Computed values

W3Ag [P2/m]
functional: PBEsol
cell volume per atom: 15.9 Å3/atom

CrS2 [Fd-3m], +1.5% biaxial strain in the (001) plane
functional: PET-OMat-S (machine-learned potential)
cell volume per atom: 18.1 Å3/atom

YAlInN3 [P3m1]
functional: r²SCAN+rVV10
cell volume per atom: 11.8 Å3/atom

GeWO5 [Pmc21]
functional: PBEsol
cell volume per atom: 12.2 Å3/atom

SnSiGeC [R3m]
functional: PET-OMAD-S (machine-learned potential)
cell volume per atom: 18.3 Å3/atom

SrLiSn [P63/mmc]
functional: PBEsol
cell volume per atom: 27.4 Å3/atom

TiMoS2Se2 [P3m1]
functional: GFN1-xTB (tight binding)
remark: doubtful: it relaxed to a cell whose proportions differ from the given one's by over 8%
cell volume per atom: 18.7 Å3/atom

MgCoO2 [R-3m]
functional: rigid-ion Morse (force field)
cell volume per atom: 9.5 Å3/atom

HfSnO4 [P-421m]
functional: SevenNet-0 (machine-learned potential)
cell volume per atom: 12.7 Å3/atom

MnFeAl2 [P4/mmm], -1.5% uniaxial strain along [100]
functional: PBEsol
cell volume per atom: 12.1 Å3/atom

LaTaO4 [Pmn21]
functional: r2SCAN
cell volume per atom: 24.3 Å3/atom
experiment: LaTaO4 (Cmc21): volume = 13.63 Å³/atom (diffraction)

La2NiAlO6 [P4/mmm]
functional: PBEsol
cell volume per atom: 10.8 Å3/atom

IrCoAl2 [Fm-3m]
functional: PBE
cell volume per atom: 12.8 Å3/atom

zinc-blende ZnS [F-43m]
functional: PBE
cell volume per atom: 20.2 Å3/atom
experiment: volume = 19.84 Å³/atom (diffraction)

NaAuF4 [I4/mcm], +2% biaxial strain in the (110) plane
functional: PBE
cell volume per atom: 15.5 Å3/atom
experiment: unstrained NaAuF4 (I4/mcm): volume = 13.90 Å³/atom (diffraction)

Cd4S2SeTe [R3m], +2% biaxial strain in the (0001) plane
functional: PET-OMat-S (machine-learned potential)
cell volume per atom: 30.2 Å3/atom

Ca2TiVO6 [P4/mmm], at 6 GPa
functional: LDA
cell volume per atom: 10.4 Å3/atom

BaCoF4 [Cmc21], +1% biaxial strain in the (001) plane
functional: PBEsol
cell volume per atom: 14.7 Å3/atom
experiment: unstrained BaCoF4 (Cmc21): volume = 15.11 Å³/atom (296 K, diffraction)

LaScO3 [P-3m1]
functional: MACE-MPA-0 (machine-learned potential)
cell volume per atom: 13.9 Å3/atom
experiment: LaScO3 (Pnma): volume = 13.31 Å³/atom (diffraction)

Ge2BiSbTe5 [Cm]
functional: PBEsol
cell volume per atom: 30.6 Å3/atom

TiCo2Al [P4/mmm], -1.5% uniaxial strain along [001]
functional: PBEsol
cell volume per atom: 11.9 Å3/atom

Li2SrTa2Te7 [I4/mmm]
functional: PBE
cell volume per atom: 29.5 Å3/atom

WCS [C2/m], at 5 GPa
functional: PET-MAD-S 1.6 (machine-learned potential)
cell volume per atom: 11.5 Å3/atom

BaZnSeTe [R3m]
functional: MACE-MPA-0 (machine-learned potential)
cell volume per atom: 30.8 Å3/atom